First-principles data

RbTiTe2 (R3m)
functional: r2SCAN+rVV10
ρ: 5.31 g/cc
energy of cohesion: 3.65 eV per atom

hexagonal TaC (P6_3/mmc), compare: structure
functional: PBEsol against the same structure
E − E_ref (PBEsol, ref: lower-energy structure in the trial report): 57 meV per atom

monoclinic Fe5GeTe2 (Cm)
functional: r2SCAN+rVV10
ρ: 7.04 g/cc
signed distance to the hull of all other phases (positive above): 80 meV per atom
energy of cohesion: 4.23 eV per atom
N(EF): 0.32 per eV per atom

orthorhombic CsKCa2F6 (Imm2)
functional: r²SCAN
optical dielectric constant calculated with r2SCAN: 2.15

triclinic Li5Mn4O10 (P1)
functional: r2SCAN+U
average volume per atom: 8.8 Å3/atom

PaTi2Si2C (P4/mmm)
functional: r²SCAN
ΔEf: -0.76 eV per atom

Mn2PdPt (I4/mmm)
functional: r²SCAN
ΔEf: -0.66 eV per atom

orthorhombic GdReO4I2 (C222_1), U: 5, valence: 3
functional: r2SCAN+U, with Gd³⁺ and U = 5 eV
position of the highest occupied 4f level (r2SCAN+U): -7.5 eV
bottom of the unoccupied 4f states (r2SCAN+U): 4.6 eV

Li2CaSn (Fm-3m)
functional: HSE06
computed direct gap Eg^dir: 0.26 eV

monoclinic AgTiF6 (P2_1/c)
functional: r2SCAN+U
computed band-gap energy: 0.12 eV

orthorhombic TiNbPd (Pnma)
functional: r²SCAN
ΔEf: -0.24 eV per atom

hexagonal CaScGeH (P-6m2)
functional: GGA-PBE
magnetic moment: 0.00 μ_B/atom

T-La2CuO4 (I4/mmm)
functional: r2SCAN linear response
linear-response magnon bandwidth W: 520 meV
Curie-Weiss temperature from linear response: -219 K
magnon velocity from linear response: 170.7 km/s
linear-response MFA antiferromagnetic transition temperature T_N: 475 K

orthorhombic BaAg2O4 (Cmmm)
functional: r2SCAN+rVV10
modulus of rigidity: 22 GPa
Young's modulus (Y): 60 GPa

Li2SiAs2 (C2/c)
functional: r²SCAN
average volume per atom: 20.1 Å3/atom

monoclinic SrB2O3F2 (P2_1)
functional: G0W0 with the Bethe-Salpeter equation (from r2SCAN)
lowest direct exciton energy (G0W0+BSE): 10.43 eV
computed excitonic binding energy entering the optical bandgap: 1.01 eV

hexagonal CdS
functional: HSEsol
computed band-gap energy: 2.12 eV
experiment: band gap 2.42 eV (bulk)

triclinic Si4H11Cl3 (P1)
functional: r2SCAN+D4
average volume per atom: 15.8 Å3/atom

CoCr2O4 spinel
functional: GGA-PBE
maximum local magnetic moment: 2.35 Bohr magnetons
μ0M: 0.48 T
energy of the lowest non-ferromagnetic order relative to the ferromagnetic state: -144 meV per magnetic atom
experiment: saturation moment per atom 0.0257 μB (spinel)

rhombohedral Lu2Mo3O12 (R32)
functional: GGA-PBE
ΔEf: -2.54 eV per atom

hexagonal K2W3Mo3Te6 (P-6), NM calculation
functional: r2SCAN+rVV10
ρ: 5.76 g/cc
energy of cohesion: 4.67 eV per atom

orthorhombic La5Sn4 (Cmce)
functional: GGA-PBE
average volume per atom: 33.8 Å3/atom
experiment: La5Sn4 (Pnma): volume 32.83 Å³/atom (diffraction)

rhombohedral Fe8N7 (R-3m)
functional: r²SCAN
energy of the lowest non-ferromagnetic order relative to the ferromagnetic state: -451 meV per magnetic atom

triclinic KNa2MnF6 (P-1)
functional: r2SCAN+U
remark: the magnetic order is undecided
magnetic moment: 0.40 μ_B/atom